| crystal | symmetry | system | lab value | method | calculated band gap [eV] |
|---|---|---|---|---|---|
| MgCdSSe | Pm | (010) surface, 14.6 Å film | - | HSE12 | 3.23 |
| intermetallic MgTiNi2Bi2 | I-42d | - | - | DFT-HSE06 | 0.45 |
| In6 S2 Se3 Te1 | Cm | - | - | HISS | 1.59 |
| RbPS3 | Immm | - | - | DFT-r2SCAN | 2.09 |
| YRh2GaSi | P4/nmm | (100) surface, 8.1 Å film | - | HISS | 0.00 |
| AgCuF6 (silver copper fluoride) | R-3 | (11-20) facet, 7.9 Å thin film | - | HISS | 2.20 |
| Sc2PdSi2 (scandium palladium silicide) | P4/mbm | (100) facet, 12.6 Å thin film | - | DFT (LDA) | 0.00 |
| intermetallic Sr6Pt2Pd | - | (10-10) film, approximately 13 Å thick, indexed in the ordered unit cell, with Cu on the outermost Pt sites | - | DFT-HSE06 | 0.00 |
| Ga1 H1 Rb1 Sb1 | P3m1 | - | - | DFT-HSE06 | 1.35 |
| As1 Au1 Te1 | Pca21 | - | - | r²SCAN+D3(BJ) | 0.40 |
| Cs4RhO4 | C2/m | - | - | DFT-HSE06 | 2.39 |
| Ti2Nb3N5 (titanium niobium nitride) | C2/m | - | - | DFT-HSE06 | 0.00 |
| intermetallic NbNi2 | P63/mmc | (10-10) facet, 12.3 Å thin film | - | optB88-vdW | 0.00 |
| SrRh2O6 | P-31m | - | - | r²SCAN-L | 0.00 |
| MgYPt2 | P4/mmm | (110) surface, 7.3 Å film | - | DFT-HSE06 | 0.00 |
| intermetallic Hf2Ru | P4/mmm | - | - | HISS | 0.00 |
| SbP | P-1 | - | - | HISS+SOC | 0.00 |
| InRhO3 | Pnma | - | - | DFT-PBEsol | 0.25 |
| intermetallic VCr8 | I4/mmm | (110) facet, 12.0 Å thin film | - | DFT-HSE06 | 0.00 |
| Zr2TaTe6 (zirconium tantalum telluride) | C2/m | - | - | HSE06+D3(BJ) | 0.00 |
| LaZnSi | I41md | (110) surface, 7.5 Å film | - | r²SCAN+SOC | 0.00 |
| In2Se | Cmcm | (001) surface, 15.0 Å film | - | DFT-HSE06 | 0.00 |
| Cl1 Sb1 Sr4 Te2 | I4/mmm | (100) facet, 13.0 Å thin film | - | DFT-HSE06 | 1.84 |
| intermetallic CoAg | P3m1 | (11-20) facet, 4.0 Å thin film | - | HSE12 | 0.00 |
| TiIr | - | (010) film, about 8 Å thick ({110} on the underlying tetragonal axes) | - | DFT-r2SCAN | 0.00 |
| CsAgCl2 (cesium silver chloride) | - | (001) film, ~11 Å thick, outermost Ag replaced by Au | - | HSE06@PBE | 2.76 |
| VGa2Al8 | P-1 | (001) surface, 20.8 Å film | - | DFT-HSE06 | 0.00 |
| intermetallic CaZr4Zn5 | P4/mmm | (110) facet, 9.5 Å thin film | - | vdW-DF-C09 | 0.00 |
| intermetallic FeCo5 | P-3m1 | (10-10) facet, 10.2 Å thin film | - | DFT-HSE06 | 0.00 |
| MoCu3RuNi3 | Pmm2 | - | - | r²SCAN+rVV10 | 0.00 |
| InGaN2 (indium gallium nitride) | Pmc21 | (010) facet, 11.6 Å thin film | In0.5Ga0.5N (alloy, wurtzite, P63mc): band gap 1.75 eV (film, 295 K, optical absorption) | DFT-HSE06 | 1.50 |
| KSnH (potassium tin hydride) | Ama2 | (100) facet, 11.7 Å thin film | - | DFT-PBEsol | 0.16 |